Simulation summary

crystal & space group & functional & calculated band gap [eV] & observed \\
\hline
PdFeB₂ & Imma, #74 & PBEsol & 0.00 & - \\
CuYTe₂ & C2/m, #12 & HSE12s & 1.27 & CuYTe2 (low-temperature trigonal, P-3m1): band gap = 0.6 eV (ceramic) \\